Computed values

According to DFT-HSE06, MnCo3 (P63/mmc) has a volume of 13.0 Å³/atom.

According to rev-vdW-DF2, Sn2MgO3 (P21/m) has a volume of 18.1 Å³/atom.

At the DFT-PBEsol level, Ti4Co3IrBi4 (P-43m) shows a volume of 18.2 Å³/atom.

At the DFT-PBEsol level, CuGeF6 (P-31c) shows a volume of 11.4 Å³/atom.

At the DFT-HSE06 level, La2FeGe4 (Amm2) (remark: doubtful) shows a volume of 22.5 Å³/atom.

At the rev-vdW-DF2 level, 4H-SnS2 (P63mc) shows a volume of 23.1 Å³/atom.

According to DFT-r2SCAN, Ag6Si2O7 (C2/m) has a volume of 14.2 Å³/atom. Experimentally, it has a volume of 14.11 Å³/atom (diffraction).

At the DFT-r2SCAN level, CuAsSe (P21/m) shows a volume of 18.1 Å³/atom. In the lab, CuAsSe (Pbcn) shows a volume of 21.29 Å³/atom (diffraction).

According to DFT (LDA), PuAs (Fm-3m) has a volume of 23.2 Å³/atom.

At the EAM (force field) level, Fe3Co3Cu4 (P3m1) shows a volume of 11.7 Å³/atom.

At the vdW-DF2 level, InGa3Sb3As (R3m) shows a volume of 32.9 Å³/atom.

At the DFT (LDA) level, V (Im-3m) shows a volume of 12.6 Å³/atom. Measurements on V (Im-3m) find a volume of 13.83 Å³/atom (298 K, diffraction).

According to DFT-HSE06, thortveitite-type Sc2Ge2O7 (C2/m) has a volume of 12.5 Å³/atom.

According to PET-OMat-S (machine-learned potential), La2Au4AgSn3 (P-4m2) has a volume of 24.3 Å³/atom.

At the DFT-PBEsol level, ScFe5 (P6/mmm) shows a volume of 12.8 Å³/atom.

At the TM level, Pt (R-3m) ((0001) in-plane biaxial strain of -2%) shows a volume of 14.8 Å³/atom. As measured, unstrained Pt (Fm-3m) has a volume of 15.08 Å³/atom (diffraction).